Compound & Symmetry & System & Functional & Mean atomic volume [Å³ per atom] & experiment \\
\hline
Sc3IrGa5 & P-62m & - & PET-OMat-S (machine-learned potential) & 17.8 & - \\
PdSe$_{6}$Br$_{2}$ & No. 2 & - & r²SCAN+rVV10 & 26.7 & - \\
chalcopyrite ZnGeAs2 & I-42d & at 2 GPa & rev-vdW-DF2 & 22.9 & ZnGeAs2 (I-42d) at ambient pressure: volume = 22.40 Å³/atom (diffraction) \\
Sn4Se3S & Cm & - & PBEsol & 30.9 & - \\
InAl$_{2}$BP$_{4}$ & No. 160 & - & PBEsol & 19.3 & - \\
CsAlC$_{2}$S$_{2}$O$_{4}$ & No. 2 & - & r2SCAN & 17.7 & - \\
CsRbSn$_{2}$O$_{3}$ & No. 166 & - & SCAN+rVV10 & 24.3 & - \\
HfTaNbCu & F-43m & - & HSE06 & 17.4 & - \\
Sc$_{2}$AlN$_{3}$ & No. 139 & - & GAM & 10.8 & - \\
HfMo$_{5}$Ga$_{2}$ & No. 115 & - & HSE12s & 15.6 & - \\
ordered CdBr$_{0.75}$Cl$_{1.25}$ & No. 6 & - & LDA & 23.6 & - \\
Mg3ZnO4 & Pmm2 & - & MACE-MPA-0 (machine-learned potential) & 11.4 & - \\
Zr$_{2}$Ni$_{2}$AlSb & No. 122 & - & HSE06 & 18.0 & - \\
BaAg2Sn2 & I4/mmm & +0.75% biaxial strain in the (100) plane & PET-OMAD-S (machine-learned potential) & 26.2 & unstrained BaAg2Sn2 (I4/mmm): volume = 26.26 Å³/atom (diffraction) \\
AsSb3Se4Te2 & Pm & - & PET-OMat-S+D3(BJ) (machine-learned potential) & 27.3 & - \\
GaNbO$_{4}$ & No. 82 & - & PET-OMAD-S (machine-learned potential) & 25.0 & GaNbO4 (C2): volume = 12.59 Å³/atom (diffraction) \\